DFT results

Cs12Ag6F19 (space group P-1, triclinic) by DFT (r2SCAN) -> mean atomic volume 23.2 Å3/atom
zinc-blende HgSe (space group F-43m) by r²SCAN+rVV10 -> calculated density 8.00 g/cm^3, energy above the convex hull of competing phases 24 meV atom⁻¹, atomisation energy per atom 1.95 eV atom⁻¹, DOS at the Fermi level 0.01 per eV per atom [measured: density = 8.266 g/cm³ (tiemannite), cohesive energy = 80 kcal/mol]
BaIn2P2 (space group P2_1/m, monoclinic) by r²SCAN+rVV10 -> mean atomic volume 27.2 Å3/atom [measured: volume = 26.92 Å³/atom (90 K, diffraction)]
Ba2Co2O5 (space group C2/c, monoclinic) by PBE+U -> mean atomic volume 15.1 Å3/atom
Cs2LiAlCl6 (space group Fm-3m, cubic) by r²SCAN+rVV10 -> mean atomic volume 24.9 Å3/atom
LuO(OH) (space group R3m, rhombohedral) by r²SCAN+D4 -> mean atomic volume 11.9 Å3/atom
KNi2AlO6 (space group C2/m, monoclinic) by r²SCAN+rVV10 -> theoretical smallest direct gap 2.04 eV
K4CrAgAs3 (space group P2_1/m, monoclinic) by r²SCAN+rVV10 -> maximum magnetic moment on an individual atom 3.29 Bohr magnetons, magnetization 0.00 T, energy by which FM order is favored over the best competing order -136 meV per magnetic atom
RbV3O6 (space group P-1, triclinic) by r²SCAN+U (remark: the magnetic order is undecided) -> maximum magnetic moment on an individual atom 1.37 Bohr magnetons, magnetization 0.31 T, energy by which FM order is favored over the best competing order 0.0 meV per magnetic atom
ordered Zr0.5Ti0.5Al (space group P4/mmm, tetragonal) by DFT (r2SCAN) -> calculated density 4.51 g/cm^3, energy above the convex hull of competing phases 30 meV atom⁻¹, atomisation energy per atom 4.85 eV atom⁻¹, DOS at the Fermi level 0.48 per eV per atom
SrMgNiH4 (space group P2_13, cubic) by DFT (r2SCAN) -> high-frequency dielectric constant ε_∞ (r2SCAN) 6.36
Li2BeS2 (space group Ibam, orthorhombic) by hybrid DFT (HSE06) -> theoretical smallest direct gap 5.03 eV